Computed values

Cr6Ga4Pd (space group P4/mmm) was studied in PBEsol, where its shear modulus G equals 89 GPa and its Young's modulus (Y) equals 230 GPa.
Within r²SCAN+U, FLiMnMoO4 (space group Cc) is found to have a density of 3.61 g/cc and a decomposition energy ΔEd (compound minus competing phases) of 39 meV per atom.
Within r2SCAN, H4MnV (space group R-3m) is found to have a largest atomic magnetic moment of 3.22 μB, a saturation magnetization of 0.00 T, an abs((N_↑ − N_↓)/(N_↑ + N_↓)) at EF of 0.00 % and an energy gain of the FM state over the most stable alternative spin configuration of -107.3 meV per magnetic atom.
an AsGe2In(112) slab (space group I-42d) was studied in r²SCAN+rVV10, where its γ_surf equals 0.69 J m⁻².
CoHfO6Sn (space group P321) was studied in r²SCAN+U+rVV10, where its V/N equals 10.9 A^3/atom.
Within r²SCAN+U, Mo2O3 (space group Ia-3) is found to have a V/N of 12.4 A^3/atom.
Mo3O10Pa (space group P6mm) was studied in r²SCAN+U, where its magnetic moment per atom equals 0.21 μB per atom.
Within r2SCAN, WC-type MoN is found to have a B0 of 371 GPa. When MoN (hexagonal delta, P63mc) is measured, the bulk modulus is 335 GPa (powder, synchrotron XRD in diamond-anvil cell).